Simulation summary

platinum (R$\bar{3}$m, #166) by HSE12s → V/N 15 Å3/atom; vs measured: Pt (Fm-3m): volume 15.09 Å³/atom (diffraction)
Al$_5$PtNi$_2$ (I4/mmm, #139) by PBEsol → V/N 13 Å3/atom
CdGa$_2$SiO$_6$ (R3, #146) by PBEsol → V/N 10 Å3/atom
β-indium(II) selenide (P6$_3$/mmc, #194), -1% biaxial strain parallel to (0001) by r²SCAN+D3(BJ) → V/N 29 Å3/atom
Ba$_4$Mg$_3$Al (P4/mmm, #123) by r²SCAN+SOC → V/N 40 Å3/atom
NbRu2In (Fm-3m) by LDA → V/N 15 Å3/atom
YO (Fm-3m) by PET-OMat-S (machine-learned potential) → V/N 14 Å3/atom
AlSiO$_3$ (P$\bar{3}$1m, #162), +1.5% biaxial strain parallel to (0001) by r²SCAN-L → V/N 11 Å3/atom
ZrPdSi$_3$ (P2/m, #10) by PET-OMat-S (machine-learned potential) → V/N 17 Å3/atom
Rh2O3(II)-type diindium trioxide by MACE-MPA-0 (machine-learned potential) → V/N 13 Å3/atom; vs measured: In2O3 (R-3c): volume 12.61 Å³/atom (diffraction)
CaMg$_2$CdTe$_3$Se (Fmm2, #42) by PET-OMat-S (machine-learned potential) → V/N 28 Å3/atom
famatinite Cu3SbS4 (I-42m), +0.5% uniaxial strain along [001] by PET-OMAD-S (machine-learned potential) → V/N 19 Å3/atom; vs measured: unstrained Cu3SbS4 (I-42m): volume 19.49 Å³/atom (diffraction)
titanium(II) oxide (F$\bar{4}$3m, #216) by MACE-MPA-0 (machine-learned potential) → V/N 12 Å3/atom; vs measured: TiO (Fm-3m): volume 9.11 Å³/atom (diffraction)
NiWSe$_4$ (P2/c, #13), uniaxial strain ∥ [100]: -0.75% by HSE06 → V/N 19 Å3/atom
FePd$_4$In$_5$ (P4/mmm, #123) by PBEsol → V/N 17 Å3/atom
Zr$_3$AlN (Cmcm, #63), +0.8% biaxial strain parallel to (010) by SevenNet-0 (machine-learned potential) → V/N 18 Å3/atom
Co$_3$PtCu (R3m, #160), pressurized to 2.5 GPa by PBEsol → V/N 12 Å3/atom
Ta2TiSi2C5 (P3m1), at 5 GPa by SevenNet-0 (machine-learned potential) → V/N 12 Å3/atom
SrNa2S2 (P-3m1) by PBEsol → V/N 24 Å3/atom
HfTiPt$_9$In (I4/mmm, #139), pressurized to 2 GPa by r2SCAN → V/N 16 Å3/atom
Sr$_4$ZnCdO$_6$ (C2/m, #12), pressurized to 2 GPa by PET-MAD-S 1.6 (machine-learned potential) → V/N 15 Å3/atom
AlB2-type titanium diboride by PET-OMat-S (machine-learned potential) → V/N 9 Å3/atom; vs measured: volume 8.59 Å³/atom (diffraction)
La$_3$SnN$_2$ (I4/mmm, #139), pressurized to 1 GPa by r2SCAN → V/N 24 Å3/atom
KLuO2 (P63/mmc), at 20 GPa by HSE06 → V/N 13 Å3/atom